Task: estimate the PBEsol result for YGa2 in I41/amd.
Answer: enthalpy of formation -0.71 eV atom⁻¹
Experimentally, YGa2 (P6/mmm) has a formation enthalpy of -204 kJ/mol (give or take 0.024, by direct synthesis calorimetry).

Task: estimate the LDA result for Hf2IrRhPd2Ga2 in P-4m2 (remark: doubtful: it includes the strain energy of another functional's geometry).
Answer: enthalpy of formation -0.78 eV atom⁻¹